Calculated properties

hexagonal gadolinium chloride
functional: r²SCAN+rVV10
average volume per atom: 23.9 Å3/atom
experiment: volume = 24.09 Å³/atom (diffraction)